{"formula": "B2 CoAl", "sg": "Pm-3m", "xc": "PBE", "density of states within about 0.2 eV of the Fermi energy [states/eV per atom]": 0.422, "average electron speed at the Fermi level [10⁵ m/s]": 3.152}
{"formula": "TiZr3O8", "sg": "I4/mmm", "case": "at 6 GPa", "xc": "PBE", "cell volume per atom [Å³/atom]": 10}
{"formula": "rock-salt titanium(III) nitride", "xc": "r2SCAN", "density of states within about 0.2 eV of the Fermi energy [states/eV per atom]": 0.407, "average electron speed at the Fermi level [10⁵ m/s]": 7.295, "VRH shear modulus G [GPa]": 199.2, "isotropic Young's modulus in the Voigt–Reuss–Hill (VRH) scheme [GPa]": 487.9, "second-order elastic constant C11 [GPa]": 611.4, "second-order elastic constant C12 [GPa]": 136.7, "expt.": "shear modulus = 210 GPa (polycrystal, 298 K), Young's modulus = 350 GPa, C11 = 631 GPa (cubic), C12 = 171 GPa (cubic)"}
{"formula": "R8 germanium", "xc": "r2SCAN", "cell volume per atom [Å³/atom]": 21, "expt.": "Ge (Fd-3m): volume = 22.64 Å³/atom (298 K, diffraction)"}